Computed values

orthorhombic CoSb2 by vdW-DF-C09 -> mean atomic volume 20.0 A^3/atom
MoWAl (I4mm, No. 107) by PET-OMat-S (machine-learned potential) -> mean atomic volume 15.7 A^3/atom
SnSSe, two-dimensional (2D) nanosheet, +2.25% in-plane uniaxial strain perpendicular to the shortest lattice vector, other dimensions fixed by MS2 -> hole conductivity effective mass (directional harmonic mean) 0.404 mₑ
ordered W0.5Mo0.5S0.5Se1.5 (P3m1, No. 156) by PBE+D3(BJ) -> cell parameter a 3.245 Å, unit cell dimension c 12.57 Å, ρ 7.948 g/cm³, mean nearest-neighbour distance 2.490 Å
rock-salt HfN (Fm-3m, No. 225) by AM05 -> density of electronic states g(E) within roughly 0.2 eV on either side of the Fermi level 0.300 states/eV per atom, avg. Fermi velocity vF 11.05 10⁵ m/s
ordered Sn0.5Si0.5S2 (P3m1, No. 156) by r2SCAN+D3(BJ) -> mean atomic volume 20.5 A^3/atom
BN (P-6m2, No. 187) by rev-vdW-DF2 -> mean atomic volume 8.9 A^3/atom; vs experiment: BN (F-43m): volume = 5.91 Å³/atom (diffraction)
Fe2Co3Pt3 (P4mm), +1% uniaxial strain along [100] by RPBE -> density of electronic states g(E) within roughly 0.2 eV on either side of the Fermi level 0.778 states/eV per atom, DOS spin polarization near EF -47.10 %, largest single-site spin moment (m_max) 2.949 μB
RuCoPtSi6 (Imm2, No. 44) by DFT-PBE -> density of electronic states g(E) within roughly 0.2 eV on either side of the Fermi level 0.371 states/eV per atom
NbVO5 (Cm), +4.5% shear strain between [010] and [100] by DFT-PBE -> calculated bandgap energy 1.74 eV
TaTi3Si4 (Pmmm, No. 47), -1.6% [100] uniaxial strain by DFT-PBEsol -> cell parameter a 3.497 Å, b-axis lattice constant 4.325 Å, unit cell dimension c 7.617 Å, ρ 6.297 g/cm³, mean nearest-neighbour distance 2.577 Å, shortest center-to-vertex distance in the Ti coordination polyhedron 2.558 Å
ordered NiGe0.25Si0.75 (Pm, No. 6), +3.6% shear deformation between [001] and [100] by DFT (r2SCAN) -> density of electronic states g(E) within roughly 0.2 eV on either side of the Fermi level 0.261 states/eV per atom
VSi (Amm2), -0.5% uniaxial strain along [001] by DFT (r2SCAN) -> density of electronic states g(E) within roughly 0.2 eV on either side of the Fermi level 0.507 states/eV per atom, avg. Fermi velocity vF 4.688 10⁵ m/s
Cs2AgSbCl6 double perovskite (Fm-3m, No. 225), +3% equibiaxial strain in (001) by PET-OMat-S (machine-learned potential) -> mean atomic volume 32.9 A^3/atom; vs experiment: unstrained Cs2AgSbCl6 (Fm-3m): volume = 30.32 Å³/atom (213 K, diffraction)
Ti2CN (P4/mmm), +2% biaxial strain in the (001) plane by LDA (VWN) (remark: doubtful: it includes the strain energy of another functional's geometry) -> strain energy 28.32 meV/atom
Cs4LiFeBr8 (P4/mmm, No. 123) by PET-OMat-S (machine-learned potential) -> enthalpy of formation -1.45 eV/atom